[r2SCAN+D3(BJ)] BiI (space group Pm-3m, #221): mean Fermi velocity ⟨vF⟩ = 8.360 10⁵ m/s
[DFT (PBEsol)] NaICl2 (space group R-3m, #166): volume = 29.3 A^3/atom
[PET-OMAD-S (machine-learned potential)] ZrTiO4 (space group Cmmm): volume = 11.5 A^3/atom
[DFT (PBE)] RbInSe (space group Cmcm): ΔHf = -0.49 eV atom⁻¹
[DFT (PBE)] Ba2ScTaO6 (space group Pmm2, #25): hole conductivity effective mass (directional harmonic mean) = 1.675 m₀
[SevenNet-l3i5 (machine-learned potential)] CoAl (space group P213, #198), uniaxially strained by -0.5% along [001]: volume = 12.3 A^3/atom
[DFT (PBEsol)] wurtzite CdS (space group P63mc), +2.4% uniaxial strain along [0001]: mean ε_trans = -0.761 %
[DFT-LDA] GaTe (space group P63mc, #186) (remark: doubtful: it includes the strain energy of another functional's geometry): ΔHf = -0.33 eV atom⁻¹ [experiment: GaTe (C2/m): formation enthalpy -78.8 kJ/mol, or -0.40835 eV/atom (298 K, calorimetry)]
[LAK] TlFeO3 (space group R-3c, #167), ↑↓↑↓ spin stacking of (0001) planes: magnetic moment = 0.00 Bohr magnetons per atom
[RPBE] CsCl-type MnZn: volume = 14.4 A^3/atom [experiment: volume 14.47 Å³/atom (diffraction)]
[PET-OMat-S (machine-learned potential)] ScNbSi2 (space group Pmn21): volume = 16.6 A^3/atom
[PET-MAD-S 1.6 (machine-learned potential)] In4AlN5 (space group R3m): lowest Γ-point phonon frequency excluding acoustic modes (imaginary reported as negative) = 55.46 cm-1